Computed values

LAK predicts that MgO (magnesium monoxide) (Fm-3m) has a length of lattice vector a of 4.202 Å. When it is measured, a = 4.21 Å (rock-salt, 298 K).
optB88-vdW gives Na3Li(SO4)2·6H2O (R3c) a length of lattice vector a of 8.395 Å and a c of 30.129 Å. Experiment gives Na3Li(SO4)2·6H2O (R3c) a = 8.44, c = 30.19 Å.
revTPSS predicts that B20 CoSi (P213) has a length of lattice vector a of 4.378 Å. Measurements on CoSi (P213) find a = 4.44 Å (FeSi type (B20)).
AM05 gives ScSI (Pmmn) (remark: it relaxed far from the starting structure) a length of lattice vector a of 3.874 Å, a unit-cell parameter b of 5.056 Å and a c of 13.716 Å.
PBE+U gives K2Mn(SO4)2·2H2O (P-1) a length of lattice vector a of 6.671 Å, a unit-cell parameter b of 7.580 Å, a c of 10.881 Å, an α of 72.61 °, a β angle of 73.81 ° and an angle between the a and b axes of 69.00 °.
DFT (PBEsol) gives SrSeO4 (strontium selenate) (P21/c) a length of lattice vector a of 6.841 Å, a unit-cell parameter b of 7.337 Å, a c of 8.619 Å and a β angle of 126.79 °. When it is measured, b = 7.34 Å (single crystal, single-crystal X-ray diffraction, on the paper's own axes).
r2SCAN meta-GGA predicts that antiferroelectric potassium cyanide has a length of lattice vector a of 4.199 Å, a unit-cell parameter b of 6.085 Å and a c of 5.300 Å. Measurements on it find a = 4.2 Å (neutron diffraction, on the paper's own axes).
BLYP predicts that γ-CuI (F-43m) has a length of lattice vector a of 6.251 Å. Experiment gives it a = 6.052 Å (sphalerite, 300 K).
HSE06 hybrid DFT gives L12 Pd3Pb a length of lattice vector a of 4.065 Å. As measured, it has a = 4.024 Å (cubic (fcc)).
SCAN predicts that orthorhombic BeSiN2 (Pna21) has a length of lattice vector a of 4.963 Å, a unit-cell parameter b of 5.733 Å and a c of 4.667 Å. In experiments on it, a = 2.869, c = 4.668 Å (mean value; basic cell, superstructure ignored, on the paper's own axes).
DFT (PBE) predicts that pyrite-type manganese ditelluride has a length of lattice vector a of 6.619 Å. Experiment gives it a = 6.954 Å (pyrite).
DFT (PBEsol) predicts that half-Heusler DyNiSb has a length of lattice vector a of 6.255 Å. In the lab, DyNiSb (F-43m) shows a = 6.298 Å (powder).
B3LYP predicts that half-Heusler hafnium nickel stannide has a length of lattice vector a of 6.142 Å. As measured, it has a = 6.091 Å (powder XRD).
PBE0 predicts that B20 manganese silicide (P213) has a length of lattice vector a of 4.720 Å. Experimentally, MnSi (P213) has a = 4.556 Å (diffraction).
PBE0 gives B2 LaMg a length of lattice vector a of 3.980 Å. Experimentally, it has a = 3.963 Å (CsCl type).
vdW-DF2 predicts that B2 YAu has a length of lattice vector a of 3.692 Å. As measured, it has a = 3.559 Å (diffraction).
RPBE gives D0a NbNi3 a length of lattice vector a of 4.287 Å, a unit-cell parameter b of 5.158 Å and a c of 4.588 Å. Measurements on it find a = 4.25, b = 5.11, c = 4.54 Å (diffraction, on the paper's own axes).
vdW-DF2 gives Na2In2GeSe6 (Cc) a length of lattice vector a of 13.288 Å, a unit-cell parameter b of 8.300 Å, a c of 13.426 Å and a β angle of 109.37 °.
r²SCAN+D4 gives NaSc(SeO3)2 (Pnma) a length of lattice vector a of 12.690 Å, a unit-cell parameter b of 5.483 Å and a c of 8.107 Å. Measurements on NaSc(SeO3)2 (Pnma) find a = 12.807, b = 5.465, c = 8.141 Å (298 K, diffraction, on the paper's own axes).
B3LYP gives Li (Im-3m) a length of lattice vector a of 3.428 Å. As measured, Li (Im-3m) has a = 3.509 Å (bcc, 293 K).
rev-vdW-DF2 gives δ-aluminium oxide hydroxide (Pmn21) a length of lattice vector a of 2.852 Å, a unit-cell parameter b of 4.235 Å and a c of 4.740 Å. In experiments on it, a = 2.832, b = 4.224, c = 4.713 Å (diffraction, on the paper's own axes).
MS2 gives defect chalcopyrite zinc selenogallate (I-4) a length of lattice vector a of 5.551 Å and a c of 10.926 Å. In experiments on it, a = 5.496, c = 10.99 Å (defect chalcopyrite, 298 K, structure assignment uncertain).
r2SCAN meta-GGA gives helvine (Be3Mn4Si3O12S) a length of lattice vector a of 8.264 Å. As measured, it has a = 8.291 Å (helvite).
r²SCAN+rVV10 gives zincblende magnesium monosulfide a length of lattice vector a of 5.647 Å. As measured, it has a = 5.62 Å (zincblende).